1. hexagonal Nb4AlSnC2 in P-6m2: PET-OMAD-S (machine-learned potential) compression modulus 160 GPa
2. monoclinic In5P3As2 in C2: MACE-MPA-0 (machine-learned potential) compression modulus 63 GPa
3. monoclinic AgSbTe in C2/c: PET-OMat-S (machine-learned potential) compression modulus 20 GPa
4. tetragonal VNi in P4/mmm: HSE compression modulus 228 GPa
5. AlGa3SbAs3 in Pm: PET-OMat-S (machine-learned potential) compression modulus 54 GPa
6. tetragonal CuAgSn in P4/nmm: PET-OMat-S (machine-learned potential) compression modulus 67 GPa
7. tetragonal InAl4N5 in I-4: PET-OMAD-S (machine-learned potential) compression modulus 182 GPa
8. rhombohedral Ti2V3Pd in R-3m: GGA-PBEsol compression modulus 177 GPa
9. monoclinic Sr2La2O2S3 in C2/m: GGA-PBEsol compression modulus 57 GPa
10. tetragonal TaRhAuMn in I-4m2: HSE compression modulus 185 GPa
11. zircon-type LuVO4 in I41/amd: GGA-PBEsol compression modulus 147 GPa; vs observed: bulk modulus = 147 GPa (powder, high-pressure X-ray diffraction in methanol-ethanol)
12. orthorhombic SrYAl2 in Amm2: GGA-PBEsol compression modulus 40 GPa
13. monoclinic ScBrI2 in C2/m: rVV10 compression modulus 22 GPa
14. monoclinic In3AlP3Sb in Cm: SevenNet-l3i5 (machine-learned potential) compression modulus 56 GPa
15. rhombohedral Na2RuI6 in R-3: r2SCAN+rVV10 compression modulus 15 GPa
16. cubic K2TiTeO6 in Fm-3m: MACE-MPA-0 (machine-learned potential) compression modulus 145 GPa
17. NbW3CN3 in P-6m2: GGA-PBEsol compression modulus 392 GPa
18. rhombohedral Ta2NiAl3 in R-3m: GGA-PBEsol compression modulus 181 GPa
19. tetragonal TaPd6Al in P4/mmm: EAM (force field) compression modulus 150 GPa
20. tetragonal Ag2ZnI4 in P-42m: optB88-vdW compression modulus 17 GPa
21. tetragonal Zr2Ru3In in P4/mmm: PET-MAD-S 1.6 (machine-learned potential) compression modulus 152 GPa
22. tetragonal NbMo4Pt2Rh in P-4m2: MACE-MPA-0 (machine-learned potential) compression modulus 231 GPa
23. tetragonal Ta4BN in I-4m2: SevenNet-l3i5 (machine-learned potential) compression modulus 223 GPa
24. tetragonal Hf3ZnAl2 in P4/mmm: PET-MAD-S 1.6 (machine-learned potential) compression modulus 112 GPa
25. tetragonal V2Os3 in I4/mmm: PET-OMat-S (machine-learned potential) compression modulus 278 GPa
26. Cs2Li2ZrSe4 in C222: GGA-PBEsol compression modulus 17 GPa
27. cubic FeMo2Mn in F-43m: MACE-MPA-0 (machine-learned potential) compression modulus 195 GPa
28. tetragonal NaGaSnO4 in I-4: PET-OMAD-S (machine-learned potential) compression modulus 39 GPa
29. CoNi2CuAl4 in Pmmm: SevenNet-l3i5 (machine-learned potential) compression modulus 158 GPa
30. CsNaLi2Sn2S4 in Cm: MACE-MPA-0 (machine-learned potential) compression modulus 14 GPa
31. monoclinic SrNb2O6 in C2/m: PET-MAD-S 1.6 (machine-learned potential) compression modulus 93 GPa
32. Cd6PtAg in Amm2: PET-OMat-S (machine-learned potential) compression modulus 70 GPa